## NiPb₃P₄ [#121], at 4 GPa
PBE results
D(E) averaged from about 0.2 eV below to about 0.2 eV above EF: 0.230 states/eV per atom

## Sr3ZrTi2O9 [P-3m1], +0.75% shear strain between [11-20] and [0001]
optB88-vdW results
calculated band gap: 2.22 eV

## ordered W₀.₅Mo₀.₅S₂ [#187], +1% uniaxial strain along [1-100]
PBE0@PBE results
calculated band gap: 1.93 eV
expt.: unstrained W0.5Mo0.5S2 (alloy, P63/mmc): band gap 1.4 eV (photoluminescence at ambient conditions)

## Na4SnO4 [P-1]
PBE results
cell parameter a: 5.950 Å
lattice constant b: 5.963 Å
c lattice constant: 8.970 Å
calculated density: 3.255 g/cm^3
average nearest-neighbor distance: 2.154 Å
minimum distance from O to its nearest neighbors: 1.970 Å